According to PET-OMat-S (machine-learned potential), TaW4 [Fmmm] (remark: without LO-TO splitting) has a maximum zone-center phonon frequency (no LO-TO splitting) of 205 cm⁻¹.
At the DFT-PBE level, In6P2NAs3 [P31m] shows a bulk modulus of 59 GPa.
According to DFT-PBE, Sn<sub>2</sub>BiTaO<sub>6</sub> [P4/mmm, No. 123] (constrained to the Pb<sub>2</sub>BiTaO<sub>6</sub> lattice) has a density of states N(E) averaged over approximately E<sub>F</sub> ± 0.2 eV of 0.234 states/eV per atom.
According to DFT-PBE, BaSrTi2O6 [Fm-3m] has an effective mass of electrons of 0.56 mₑ.
According to SevenNet-l3i5 (machine-learned potential), RhCoIr<sub>2</sub> [C2/m, No. 12] (remark: not the ground state) has an E<sub>f</sub> of 0.01 eV atom⁻¹.
At the DFT-PBEsol level, ZrTiMo4N6 [P-3m1] shows a volume of 10.0 A^3/atom.
At the DFT-PBEsol level, Hf<sub>3</sub>N<sub>2</sub>O<sub>3</sub> [Cmcm, No. 63] (remark: doubtful) shows a volume of 13.7 A^3/atom.
According to HSE06@PBE, Mo2Se3Te [P3m1] (-0.5% uniaxial strain along [11-20]) has a theoretical E<sub>gap</sub> of 1.01 eV. When Mo2Se3Te (alloy, P63/mmc) is measured, the optical gap is 1.42 eV (1 layer, photoluminescence peak).
According to DFT-PBEsol, orthorhombic Ca<sub>3</sub>Mn<sub>2</sub>O<sub>7</sub> [Cmc2<sub>1</sub>, No. 36] (+3% strain applied along the [001] axis) has a largest local magnetic moment (spin contribution) of 2.643 μ_B, an energy difference ΔE with respect to the unstrained lattice of 4.660 meV atom⁻¹ and a uniaxial stress (+ tensile, − compressive) of 4.750 GPa.
According to DFT (LDA), PtNiSi [P3m1, No. 156] (remark: doubtful: it includes the strain energy of another functional's geometry) has an E<sub>f</sub> of -0.55 eV atom⁻¹.
At the r2SCAN+rVV10 level, 1T-TaS<sub>2</sub> [P-3m1, No. 164] shows a volume of 19.5 A^3/atom. In the lab, TaS2 (Fmm2) shows a volume of 35.06 Å³/atom (diffraction).
According to PBE+D3(BJ), InGaSSe [R3m, No. 160] has a unit-cell edge length a of 3.802 Å, a unit cell dimension c of 24.18 Å, a density of 4.863 g/cm³ and an average distance from each atom to its closest neighbor of 2.510 Å.